DFT results

Crystal  Symmetry  System  Method  Remark  Result  observed
Fe₅Ni₅Y₂  Amm2, No. 38  -  MACE-MPA-0 (machine-learned potential)  -  Voigt–Reuss–Hill shear modulus 62.43 GPa; Young's modulus E in the Hill approximation 159.8 GPa  -
AlNbO2  R-3m  -  SevenNet-l3i5 (machine-learned potential)  -  heat of formation -1.87 eV atom⁻¹  -
zircon-type O₄PSc  I4₁/amd, No. 141  ε_biax = +1% in the (001) plane  GGA-PBEsol  -  lattice strain Δd/d_0 of the (001) planes -0.563 %  -
InPd₂Sb  Pmma, No. 51  -  MACE-MPA-0 (machine-learned potential)  -  heat of formation -0.47 eV atom⁻¹  -
WC-type MoN  -  -  GGA-PBEsol  -  electronic density of states near the Fermi level (within about 0.2 eV) 0.532 states/eV per atom; average v_F 6.382 10⁵ m/s  -
M-type O₄TaY  -  -  HSE03  -  theoretical E_gap 5.40 eV  optical gap = 5.0 eV (single crystal, absorption edge from Tauc plots of polarized transmittance)
Se₂V  -  ultrathin sheet, in the NbSe₂ lattice  GGA-PBEsol  -  net magnetization 0.33 μB/atom  -
In3BP2As2  R3m  -  PET-OMAD-S (machine-learned potential)  -  volume 23.1 Å^3/atom  -
BiFe₂O₆Sc  R3, No. 146  -  rSCAN  doubtful  electron effective mass 8.94 m₀  -
ReS₃SeW  -  ultrathin sheet, uniaxially strained in-plane by +3%, normal to a shortest lattice vector  rev-vdW-DF2  doubtful  electron work function 4.70 eV  -
AlAs₄GaIn₂  Pm, No. 6  ε_biax = +2.25% in the (010) plane  GGA-PBE  -  longest center-to-vertex distance in the In coordination polyhedron 2.712 Å; lattice strain Δd/d_0 of the (010) planes -1.325 %  -
Cr₃LiMn₂O₈  R3̄m, No. 166  -  r²SCAN  -  largest single-site spin moment (m_max) 4.210 μ_B  -
AuNiZn₂  Fm3̄m, No. 225  -  r²SCAN  -  electronic density of states near the Fermi level (within about 0.2 eV) 0.398 states/eV per atom; average v_F 8.661 10⁵ m/s  -
rock-salt ScN  Fm-3m  +3.38% shear strain between [110] and [001]  PW91  without LO-TO splitting  maximum zone-center phonon frequency (no LO-TO splitting) 296 cm^-1  ScN (Fm-3m): highest zone-centre phonon = 340.7 cm⁻¹ (film, spectroscopic ellipsometry)
Ge₂Ru₂Th  I4/mmm, No. 139  -  r²SCAN  -  D_calc 10.56 g/cc; mean nearest-neighbor separation 2.611 Å; cell length a 4.286 Å; lattice parameter c 9.922 Å; average nearest-neighbor distance at the 4-coordinate Ru site 2.444 Å  -
Mo2GaC MAX phase  P63/mmc  -1.6% uniaxial strain along [1-100]  GGA-PBEsol  -  volume 12.9 Å^3/atom  -